Computed values

- PdAu4Cu3Sn4 in C2/m: r2SCAN unit-cell edge length a 5.807 Å, unit cell dimension b 13.02 Å, unit-cell edge length c 5.822 Å, ρ 11.79 g cm⁻³, mean NN distance 2.700 Å, interaxial angle β in the conventional cell 93.27 deg
- TaNbW₂S₈ in Pmm2, no. 25, under biaxial strain of +1.5% in the (010) plane: PBE+D3(BJ) unit-cell edge length a 3.280 Å, unit cell dimension b 11.93 Å, unit-cell edge length c 5.692 Å, ρ 6.698 g cm⁻³, mean NN distance 2.429 Å, minimum distance from Nb to its nearest neighbors 2.454 Å
- Y₃TlZnP₄ in P4̄3m, no. 215: PBE unit-cell edge length a 6.488 Å, ρ 4.016 g cm⁻³, mean NN distance 2.640 Å, minimum distance from Zn to its nearest neighbors 2.495 Å, maximum first-shell bond length around zinc 2.495 Å
- BaTi2HfO6 in P4/mmm, at 4 GPa: r2SCAN unit-cell edge length a 3.899 Å, unit-cell edge length c 7.639 Å, ρ 7.258 g cm⁻³, mean NN distance 2.061 Å, minimum distance from O to its nearest neighbors 1.828 Å, maximum first-shell bond length around oxygen 1.991 Å
- NiCuAl in I4mm: PBEsol unit-cell edge length a 2.909 Å, unit-cell edge length c 8.274 Å, ρ 7.076 g cm⁻³, mean NN distance 2.452 Å, minimum distance from Cu to its nearest neighbors 2.493 Å, maximum first-shell bond length around copper 2.909 Å
- Ti4Mo2AlSn in R-3m: PBE unit-cell edge length a 4.541 Å, unit-cell edge length c 22.31 Å, ρ 6.613 g cm⁻³, mean NN distance 2.733 Å
- Cs₂PbSnBr₆ in P4/mmm, no. 123, under biaxial strain of +1.2% in the (110) plane: PBE unit-cell edge length a 5.965 Å, unit-cell edge length c 12.06 Å, ρ 4.146 g cm⁻³, mean NN distance 3.218 Å, minimum distance from Cs to its nearest neighbors 4.169 Å, maximum first-shell bond length around cesium 4.275 Å
- 4H-carborundum, pressure: 6 GPa: PBEsol unit-cell edge length a 3.051 Å, unit-cell edge length c 9.988 Å, ρ 3.307 g cm⁻³, mean NN distance 1.868 Å, minimum distance from Si to its nearest neighbors 1.867 Å, maximum first-shell bond length around silicon 1.878 Å [observed: SiC (4H, P63mc) at ambient pressure: a = 3.08 Å (may contain about 1 at% Al, X-ray diffraction), density 3.21 g/cm³]
- Pd₃Ag₃Sn₂ in Pmm2, no. 25, under biaxial strain of +2% in the (001) plane: PBE unit-cell edge length a 4.830 Å, unit cell dimension b 6.045 Å, unit-cell edge length c 4.926 Å, ρ 10.16 g cm⁻³, mean NN distance 2.835 Å, minimum distance from Sn to its nearest neighbors 2.818 Å
- GaAlP₂ in R3m, no. 160: PBEsol unit-cell edge length a 3.857 Å, unit-cell edge length c 18.89 Å, ρ 3.246 g cm⁻³, mean NN distance 2.361 Å, minimum distance from Al to its nearest neighbors 2.362 Å, maximum first-shell bond length around aluminum 2.367 Å
- tetragonal strontium magnesium tungstate, under biaxial strain of -2.4% in the (001) plane: PBE unit-cell edge length a 5.492 Å, unit-cell edge length c 8.220 Å, ρ 6.422 g cm⁻³, mean NN distance 2.075 Å, minimum distance from W to its nearest neighbors 1.921 Å, maximum first-shell bond length around tungsten 1.959 Å [observed: unstrained Sr2MgWO6 (I4/m): a = 5.585, c = 7.946 Å (powder X-ray diffraction)]
- BeIBr in Ima2, no. 46, under biaxial strain of -3.6% in the (001) plane: r2SCAN+D3(BJ) unit-cell edge length a 5.551 Å, unit cell dimension b 5.735 Å, unit-cell edge length c 11.22 Å, ρ 4.015 g cm⁻³, mean NN distance 2.256 Å, minimum distance from I to its nearest neighbors 2.405 Å
- TiVSnS6, sheet: PBEsol unit-cell edge length a 3.377 Å, unit cell dimension b 18.03 Å, mean NN distance 2.382 Å, z_max − z_min of the atomic positions 2.942 Å
- Ag₃Cd in Pnnm, no. 58: PBEsol unit-cell edge length a 4.981 Å, unit cell dimension b 9.466 Å, unit-cell edge length c 2.942 Å, ρ 10.44 g cm⁻³, mean NN distance 2.890 Å, minimum distance from Ag to its nearest neighbors 2.889 Å
- ScInN₂ in P6̄m2, no. 187: PBEsol unit-cell edge length a 3.723 Å, unit-cell edge length c 4.646 Å, ρ 5.592 g cm⁻³, mean NN distance 2.149 Å, minimum distance from In to its nearest neighbors 2.149 Å, maximum first-shell bond length around indium 2.323 Å
- LiPbN in P4₂/mmc, no. 131, pressure: 3 GPa: PBE unit-cell edge length a 3.789 Å, unit-cell edge length c 6.902 Å, ρ 7.644 g cm⁻³, mean NN distance 2.117 Å, minimum distance from Pb to its nearest neighbors 2.563 Å, maximum first-shell bond length around lead 2.563 Å